DFT results

Crystal & Space group & Case & Theory & Mean atomic volume [Å³/atom] & expt. \\
\hline
BN & P-6m2 & +1% [1-100] uniaxial strain & rev-vdW-DF2 & 8.9 & unstrained BN (F-43m): volume 5.91 Å³/atom (diffraction) \\
rubidium potassium niobium oxide (Rb₂KNb₃O₉) & #156 & at 12 GPa & DFT-LDA & 12.0 & - \\
In$_{3}$Ni$_{5}$ & Cmmm & (010)-plane biaxial strain: +1.6% & r2SCAN meta-GGA & 14.1 & - \\
YAl2N3 & Amm2 & - & HSE06 hybrid DFT & 12.3 & - \\
GeClI & Pnma & - & optB88-vdW & 29.3 & - \\
C$_{6}$H$_{8}$N$_{2}$O$_{2}$ & P2$_{1}$/c & (010)-plane biaxial strain: +2% & HSE06+D3 & 8.9 & unstrained C6H8N2O2 (P21/c): volume 8.64 Å³/atom (173 K, diffraction) \\
Sb$_{2}$Ga$_{2}$S$_{5}$Se & C2 & - & vdW-DF-cx & 24.9 & - \\
Nb3Co2NiSi3 & P3m1 & -1% uniaxial strain along [0001] & r2SCAN meta-GGA & 15.0 & - \\